Hg4SiTe6 [P213] by HSE06 hybrid DFT → theoretical band gap 0.4 eV
erbium(II) chloride [P63/mmc] by vdW-DF-cx (remark: 4f levels left out) → theoretical band gap 0.4 eV
NaTi3N4 [R-3m] by r2SCAN meta-GGA → theoretical band gap 0.0 eV
CrGe3Te5 [P3m1] by HSE06 hybrid DFT → theoretical band gap 0.0 eV
ZnIn2GeN4 [I-4] by r2SCAN meta-GGA → theoretical band gap 0.7 eV
C [Immm] by DD-r2SCANH → theoretical band gap 1.8 eV [observed: C (diamond, Fd-3m): band gap 5.47 eV (undoped)]
YbGaAlSe2S2 [P4] by DD-RSH-CAM with spin-orbit coupling → theoretical band gap 3.4 eV
ordered In1.5Ga0.5O3 [R-3] by HSEsol → theoretical band gap 3.1 eV
Sb6As8Te21 [P31c], spin polarization neglected by r2SCAN+rVV10 → theoretical band gap 0.6 eV
Nb2VSe4 [P21/m] by r2SCAN meta-GGA → theoretical band gap 0.0 eV
GaAlTe2 [Cmc21] by an optimally tuned hybrid with spin-orbit coupling → theoretical band gap 2.3 eV
RbTaN2 [Pna21] by DD-RSH-CAM with spin-orbit coupling → theoretical band gap 4.0 eV [observed: RbTaN2 (Pbca): band gap 2.5 eV (powder, diffuse reflectance)]
W4Al [I4/m] by r2SCAN meta-GGA → theoretical band gap 0.0 eV
Rb4NaLi3O4 [Cm] by QSGW → theoretical band gap 6.4 eV
KTaN2 [R-3m], spin polarization neglected by r2SCAN+rVV10 → theoretical band gap 1.4 eV [observed: KTaN2 (Pbca): band gap 2.5 eV (powder, diffuse reflectance)]
Li10Ni9Ta4O24 [P1] by r2SCAN meta-GGA → theoretical band gap 2.7 eV